{"formula": "FeAu7", "sg": "No. 225", "xc": "MACE-MPA-0 (machine-learned potential)", "remark": "not the ground state", "volume per atom [Å³/atom]": 17.6}
{"formula": "Cd2SnPbPSb3", "sg": "P1", "xc": "DFT (LDA)", "volume per atom [Å³/atom]": 31.3}
{"formula": "KNaTl2Cl4", "sg": "P2/m", "xc": "MACE-MPA-0 (machine-learned potential)", "volume per atom [Å³/atom]": 31.7}
{"formula": "Rb2NaTlI4", "sg": "No. 10", "xc": "r2SCAN+rVV10+SOC", "volume per atom [Å³/atom]": 42.9}
{"formula": "Ag2HgSiSTe3", "sg": "Cm", "xc": "MS-B86bl", "volume per atom [Å³/atom]": 29.9}
{"formula": "MgRuAs", "sg": "P-62m", "xc": "DFT-r2SCAN", "volume per atom [Å³/atom]": 15.6}
{"formula": "VW", "sg": "No. 221", "case": "SL with (m, n) = (1, 1)", "xc": "rev-vdW-DF2", "volume per atom [Å³/atom]": 14.4}
{"formula": "RbScSbH", "sg": "No. 156", "xc": "DFT-PBEsol", "volume per atom [Å³/atom]": 30.2}
{"formula": "GeSi2", "sg": "No. 156", "xc": "GFN1-xTB (tight binding)", "volume per atom [Å³/atom]": 22.7}
{"formula": "TiN", "case": "ε_biax = +2.4% in the (111) plane", "xc": "DFT-r2SCAN", "volume per atom [Å³/atom]": 9.8, "measured": "unstrained TiN (Fm-3m): volume 9.51 Å³/atom (diffraction)"}
{"formula": "ScYN2", "sg": "P4mm", "xc": "DFT-r2SCAN", "volume per atom [Å³/atom]": 13.1}
{"formula": "VW2N3", "sg": "No. 155", "xc": "DFT-PBEsol", "volume per atom [Å³/atom]": 9.5}
{"formula": "Al5As4Sb", "sg": "I-4", "xc": "DFT-PBEsol", "volume per atom [Å³/atom]": 24.1}
{"formula": "Sr4Sb2O", "sg": "I4mm", "xc": "PBEsol+D3", "remark": "doubtful", "volume per atom [Å³/atom]": 29.0}
{"formula": "Hf2Zn2Sn", "sg": "No. 65", "xc": "HSE03", "volume per atom [Å³/atom]": 18.7}
{"formula": "ordered Sr0.5Ca0.5AuAl", "sg": "No. 164", "xc": "SevenNet-0 (machine-learned potential)", "volume per atom [Å³/atom]": 24.3}
{"formula": "Y6Pb3O2", "sg": "No. 139", "xc": "DFT-PBEsol", "volume per atom [Å³/atom]": 24.0}
{"formula": "Na2InScS4", "sg": "No. 164", "xc": "DFT-r2SCAN", "volume per atom [Å³/atom]": 20.8}
{"formula": "Sc2O2S", "sg": "P-3m1", "xc": "DFT-PBEsol", "volume per atom [Å³/atom]": 13.2, "measured": "Sc2O2S (P63/mmc): volume 13.43 Å³/atom (diffraction)"}
{"formula": "HfSnS4", "sg": "No. 164", "case": "ε_biax = +0.5% in the (0001) plane", "xc": "DFT (LDA)", "volume per atom [Å³/atom]": 21.4}
{"formula": "GaAl4As4Sb", "sg": "I-4m2", "xc": "DFT (LDA)", "volume per atom [Å³/atom]": 23.7}
{"formula": "HfSb2", "sg": "P4/nmm", "xc": "PET-OMAD-S (machine-learned potential)", "volume per atom [Å³/atom]": 23.5, "measured": "HfSb2 (Pnnm): volume 24.00 Å³/atom (diffraction)"}
{"formula": "In4Bi3N", "sg": "P-43m", "xc": "DFT-PBEsol", "volume per atom [Å³/atom]": 30.9}
{"formula": "half-Heusler HfIrAs", "sg": "No. 216", "xc": "HSE12s", "volume per atom [Å³/atom]": 18.4}
{"formula": "cubic antiperovskite Sr3GeO", "sg": "No. 221", "xc": "r2SCAN+D3(BJ)", "volume per atom [Å³/atom]": 25.4, "measured": "Sr3GeO (Pnma): volume 25.73 Å³/atom (diffraction)"}
{"formula": "B3As2Sb", "sg": "No. 119", "case": "ε_biax = -2% in the (001) plane", "xc": "WC", "volume per atom [Å³/atom]": 14.5}
{"formula": "wurtzite CdS", "sg": "No. 186", "case": "ε_biax = +4.5% in the (0001) plane", "xc": "Stillinger-Weber (force field)", "volume per atom [Å³/atom]": 26.5, "measured": "unstrained CdS (P63mc): volume 25.12 Å³/atom (diffraction)"}
{"formula": "CoNi2Ge3", "sg": "No. 123", "xc": "DFT-r2SCAN", "volume per atom [Å³/atom]": 12.5}
{"formula": "monoclinic Cu2SiS3", "xc": "HSEsol+SOC", "volume per atom [Å³/atom]": 17.2}
{"formula": "In2Al2PAs3", "sg": "R3m", "xc": "PET-OMAD-S (machine-learned potential)", "volume per atom [Å³/atom]": 24.8}
{"formula": "Cd2OS", "sg": "P3m1", "case": "at 0.5 GPa", "xc": "DFT-HSE06", "volume per atom [Å³/atom]": 20.4}
{"formula": "chalcopyrite MgGeAs2", "case": "at 1.5 gigapascals", "xc": "LDA+SOC", "volume per atom [Å³/atom]": 23.3}